Calculated properties

r2SCAN run on rhombohedral Ba2Pd6SiAs (R-3m, no. 166) finished: mass density = 7.905 g/cm³, mean nearest-neighbour (NN) spacing = 2.588 angstrom, cell parameter a = 6.712 angstrom, cell parameter along the c axis = 16.41 angstrom, ⟨d⟩ from the Si site to its 6 NNs = 2.415 angstrom
LDA run on monoclinic Zr2CoPdSi2 (C2/m, no. 12) finished: electronic density of states near the Fermi level (within about 0.2 eV) = 0.553 states/eV per atom
HSE06 run on Ca2Zn5Al2 (P4/mmm), on the lattice of Ca2Ag5Al2 (remark: doubtful) finished: electronic density of states near the Fermi level (within about 0.2 eV) = 0.327 states/eV per atom
LDA run on tetragonal Nb3Ru4Pt (I4/mmm, no. 139) finished: electronic density of states near the Fermi level (within about 0.2 eV) = 0.705 states/eV per atom
r2SCAN run on monoclinic CoNiGe2 (P21/m, no. 11) finished: formation enthalpy = 0.0 eV per atom
B1WC run on hexagonal Al4SiC4, 1.5 GPa finished: calculated minimum direct band gap = 2.777 eV [experimental value: Al4SiC4 (hexagonal wurtzite-type Al4SiC4, P63mc) at ambient pressure: smallest direct gap 3.2 eV (phase modulated spectroscopic ellipsometry)]
r²SCAN-L run on tetragonal FePdP (P4/nmm, no. 129) finished: formation enthalpy = -0.4 eV per atom
HSE06 run on GdZnSi (P-6m2) finished: net spin moment = 2.4 μ_B/atom
PBEsol run on orthorhombic Ti2NbB4 (Immm, no. 71) finished: optical reflectivity at a wavelength of 589 nm = 51.33 %, refractive index n (λ = 589 nm) = 3.511, refractive index n (λ = 193 nm) = 2.029, extinction coefficient at 193 nm = 2.346
PBEsol run on tetragonal Ti2Ni4CdGa (P4/mmm, no. 123), using the Ti2Ni4InGa cell parameters (remark: without LO-TO splitting) finished: maximum zone-center phonon frequency (no LO-TO splitting) = 262 cm⁻¹
PBEsol run on BiNbO4 (Cmcm), on the lattice of BiVO4 finished: E_onset (α = 10 μm⁻¹) = 3.663 eV, optical reflectivity at a wavelength of 589 nm = 17.25 %, refractive index n (λ = 589 nm) = 2.421, extinction coefficient at 589 nm = 0.000, refractive index n (λ = 193 nm) = 2.584, extinction coefficient at 193 nm = 1.497
r²SCAN+rVV10 run on tetragonal Mg2Hg3Te5 (I-4m2, no. 119) finished: hole effective mass (harmonic mean over directions) = 0.170 m_0
r²SCAN+rVV10 run on Fe2Ru2Pt4Ni5 (Cm) finished: net spin moment = 1.1 μ_B/atom
r2SCAN run on monoclinic BaPb5O6 (C2/m, no. 12) finished: calculated minimum direct band gap = 1.184 eV
HSE06+D3(BJ) run on triclinic C6H6N2O2S (P-1, no. 2) finished: electron effective mass = 2.40 m_0
PBEsol run on rhombohedral Rb3Ag3As2 (R-3m, no. 166) finished: lowest zone-center optical phonon frequency (negative if imaginary) = 48.25 cm⁻¹
PBEsol+D3 run on orthorhombic Cu6GaSb (Pmm2, no. 25), +2.25% shear deformation between [001] and [100] finished: electronic density of states near the Fermi level (within about 0.2 eV) = 0.270 states/eV per atom
r²SCAN+rVV10 run on trigonal Pt2ZrS3Te3 (P3m1, no. 156), using the Hf2ZrS3Te3 cell parameters finished: mean nearest-neighbour (NN) spacing = 2.596 angstrom, ⟨d⟩ from the Pt site to its 6 NNs = 2.557 angstrom
EAM (force field) run on rhombohedral Co2Pt2Ni3 (R-3m, no. 166) finished: B0 = 183 GPa
AM05 run on BaOsF6 (R-3m), at 10 GPa finished: net spin moment = 0.2 μ_B/atom
DD-r²SCANH run on monoclinic C6F4S4 (P21/c, no. 14) finished: calculated minimum direct band gap = 3.005 eV
SevenNet-0 (machine-learned potential) run on Ti2Rh2Co2ZnAl (P-4m2) (remark: without LO-TO splitting) finished: maximum zone-center phonon frequency (no LO-TO splitting) = 291 cm⁻¹
HSE06 run on hexagonal calcium iridate (CaIrO3) (P6322, no. 182), 4 GPa finished: mean atomic volume = 13 Å^3/atom [experimental value: CaIrO3 (Cmcm) at ambient pressure: volume 11.34 Å³/atom (diffraction)]
HSE06 run on tetragonal K2TeF2Cl4 (I4/mmm, no. 139) finished: calculated band gap = 3.6 eV
PBEsol run on RuRhNiCo (Cmm2) finished: formation enthalpy = 0.3 eV per atom
r2SCAN run on cubic Ni6BBi2 (Fm-3m, no. 225), -0.5% strain applied along the [110] axis finished: electronic density of states near the Fermi level (within about 0.2 eV) = 0.786 states/eV per atom, E(ε) − E(0) = 0.028 meV/atom, uniaxial normal stress (compression negative) = -0.245 GPa
LDA run on monoclinic CaCoF5 (C2/m, no. 12), (001) plane strained biaxially by -3% finished: maximum local spin moment = 2.980 μ_B
LDA run on tetragonal BeCd4Te5 (I-4, no. 82) finished: mean atomic volume = 30 Å^3/atom
r2SCAN run on tetragonal RhIn3 (P42/mnm, no. 136) finished: mean atomic volume = 22 Å^3/atom
r²SCAN+D3(BJ)-ATM run on monoclinic V2TaC2 (C2/c, no. 15) finished: mean atomic volume = 11 Å^3/atom
GFN1-xTB (tight binding) run on hexagonal WMoSe4 (P-6m2, no. 187), P-6m2 ordering, 0% unlike pairs (remark: doubtful: it relaxed to a cell whose proportions differ from the given one's by over 8%) finished: mean atomic volume = 19 Å^3/atom
WC run on cubic TiCoPtAl (F-43m, no. 216), +2.4% strain applied along the [001] axis finished: orbital magnetic moment of the most magnetic element = 0.024 μ_B, E(ε) − E(0) = -1.046 meV/atom, uniaxial normal stress (compression negative) = -0.875 GPa